Compound & Symmetry & System & Method & Remark & Formation energy from the elements [eV/atom] & expt. \\
\hline
Bh CoPt & P-6m2 & - & GGA-PBEsol & - & -0.01 & CoPt (P4/mmm): formation enthalpy = -0.13 eV/atom (thermochemical compilation) \\
Ga4AlNSb4 & Cm & - & PET-MAD-S 1.6 (machine-learned potential) & - & -0.10 & - \\
orthorhombic LaTaN₂O & Fmmm & - & optB88-vdW & - & -2.38 & - \\
orthorhombic stannous oxide & Pmn2₁ & - & SevenNet-0 (machine-learned potential) & doubtful: it includes the strain energy of another functional's geometry & -1.24 & SnO (P4/nmm): formation enthalpy = -280.7 kJ/mol, or -1.455 eV/atom (298 K) \\
MoFeAl & I4mm & - & PET-OMat-S (machine-learned potential) & - & -0.22 & - \\
Ni2GeSi & P21/m & - & GGA-PBEsol & - & -0.46 & - \\
tetragonal Ca₂FeTaO₆ & P4/mmm & - & GGA-PBE & - & -2.53 & - \\
tetragonal PbFe₂SnO₆ & P4/mmm & - & GGA-PBE & - & -1.07 & - \\
trigonal ordered Ga₀.₅Al₀.₅As & P3m1 & ordered P3m1 structure with 17% unlike-atom pairs & MACE-MPA-0 (machine-learned potential) & - & -0.42 & - \\
stishovite (silicon dioxide) & P4₂/mnm & - & PBE+D3 & - & -2.67 & formation enthalpy = -874.4 kJ/mol (stishovite, 298 K) \\
orthorhombic BeSnCTe & I2₁2₁2₁ & - & GGA-PBEsol & - & 0.48 & - \\
Ga3P2Bi & I-4m2 & - & LDA & - & -0.15 & - \\
rhombohedral RuNiSi₄ & R-3m & - & SCAN & doubtful: it includes the strain energy of another functional's geometry & -0.35 & - \\
hexagonal In₂B₂N₃P & P-6m2 & - & GGA-PBE & doubtful: it includes the strain energy of another functional's geometry & 1.92 & - \\
KMnI3 & P63/mmc & - & GGA-PBE & - & -0.95 & - \\
orthorhombic nickel monosilicide & Pmmn & - & r²SCAN & - & -0.41 & NiSi (Pnma): formation enthalpy = -86.3 kJ/mol \\
orthorhombic ordered In₀.₅Ga₀.₅As & Pmc2₁ & - & GGA-PBE & - & -0.27 & - \\
rhombohedral ordered In₀.₆Al₀.₄P₀.₂Sb₀.₈ & R3m & - & PET-MAD-S 1.6 (machine-learned potential) & - & -0.22 & - \\
SiSn & Pm & - & LDA & - & 0.15 & - \\
MnFePtNi & P4mm & - & PET-OMat-S (machine-learned potential) & - & -0.14 & - \\
tetragonal bismuth oxyselenide & I4/mmm & - & GGA-PBE & - & -0.98 & formation enthalpy = -438 kJ/mol, or -0.907 eV per atom (give or take 0.035, at 298 K, from decomposition pressures) \\
tetragonal RuIrCuAg & P4mm & - & SevenNet-l3i5 (machine-learned potential) & - & 0.16 & - \\
monoclinic SnSi₂O₆ & C2 & - & GGA-PBE & - & -2.30 & - \\
monoclinic Zr₃TiZnAl₃ & Pm & - & GGA-PBE & - & -0.37 & - \\
orthorhombic Ni₃Ag₃Sn₂ & Pmm2 & - & SevenNet-0 (machine-learned potential) & - & 0.05 & - \\
tetragonal NaEuZn₂ & P4/mmm & - & SevenNet-l3i5 (machine-learned potential) & not the ground state & -0.06 & - \\
orthorhombic DyLaNi₁₀ & Immm & - & GGA-PBE & - & -0.31 & - \\
tetragonal lithium scandate & P4₁2₁2 & - & MACE-MPA-0+D3(BJ) (machine-learned potential) & - & -3.03 & - \\
tetragonal CoRuCuAl & I-4m2 & - & SevenNet-l3i5 (machine-learned potential) & doubtful: it relaxed to a cell whose proportions differ from the given one's by over 8% & -0.17 & - \\
orthorhombic iron(III) tantalate & F222 & - & GGA-PBEsol & doubtful: it includes the strain energy of another functional's geometry & -2.29 & - \\
hexagonal K₂AuNbO₄ & P-6m2 & - & GGA-PBEsol & - & -1.61 & - \\
monoclinic K₂N₂O₃S₃ & Pm & - & GGA-PBEsol & - & -0.53 & - \\